First-principles data

Formula & Symmetry & System & Theory & Remark & Result & measured \\
\hline
Cd3PbS3Se & R3m, rhombohedral & 4 GPa & PBEsol & - & calculated smallest direct gap 1.047 eV & - \\
AlCr4N3 & P6_3/mmc, hexagonal & using the Ti4AlN3 cell parameters & PBEsol & - & density of states within about 0.4 eV of the Fermi level 0.814 states/eV per atom; spin polarisation near the Fermi level 47.85 %; largest spin moment on one atom 2.293 μB & - \\
C5H5I3Zr & P2_1/m, monoclinic & 1.5 GPa & HSE06+D3 & - & lattice constant a 7.014 Å; lattice constant b 11.37 Å; lattice constant c 6.939 Å; density 3.598 g/cm³; mean distance to the nearest neighbour 1.528 Å; mean distance from the I site to its first shell of neighbours 2.990 Å & - \\
MoHgBa2O6 & Fm-3m, cubic & - & vdW-DF3-opt1 & doubtful & hole mass (harmonic mean over directions) 0.560 m_e & - \\
V3W5 & Cmmm, orthorhombic & - & MACE-MPA-0 (machine-learned potential) & - & formation energy -0.1 eV per atom & - \\
SbSe2 & C2/m, monoclinic & biaxially strained by +2% in the (001) plane, cell otherwise fixed & DD-RSH-CAM & - & calculated band gap 1.1 eV & - \\
Ag2Ba & P6/mmm, hexagonal & - & PET-OMat-S (machine-learned potential) & - & formation energy -0.3 eV per atom & - \\
As2SSe2 & R-3m, rhombohedral & - & HSE06+D3(BJ) & - & volume 21 Å³ per atom & - \\
SnSe & P2_1/m, monoclinic & ε_[100] = -1%, uniaxial & rVV10 & doubtful & hole mass (harmonic mean over directions) 0.161 m_e & unstrained SnSe (orthorhombic Pnma (layered, black-phosphorus-like)): hole mass = 0.2 m_e (Shubnikov-de Haas oscillations) \\
Be3PbS3Se & Pmm2, orthorhombic & - & WC & doubtful & electron effective mass 0.62 electron masses & - \\
Ca2N2Br & C2/c, monoclinic & biaxial ε∥ = -1%, (010) plane & v2-sregTM & doubtful: the average over energy may be far from the value at the Fermi level itself, and can even change the other way & density of states within about 0.2 eV of the Fermi level 0.374 states/eV per atom & - \\
AlBi2S4I & C2/m, monoclinic & - & PET-MAD-S 1.6 (machine-learned potential) & - & formation energy -0.7 eV per atom & - \\
NbO & P4/nmm, tetragonal & - & PBEsol & - & calculated band gap 0.0 eV & NbO (NaCl type, Pm-3m): band gap = 0 eV (a metal, no gap) \\
Co3NbSi2 & P4/mmm, tetragonal & using the NbCo3Ge2 cell parameters & PBEsol & - & magnetic moment 0.2 μB per atom & - \\
CaGeC2O6 & R-3, rhombohedral & - & HSE06 & - & calculated band gap 4.9 eV & - \\
AlAgGeO4 & I-4, tetragonal & biaxial ε∥ = -1.2%, (001) plane & HLE17 & doubtful & hole mass (harmonic mean over directions) 4.182 m_e & - \\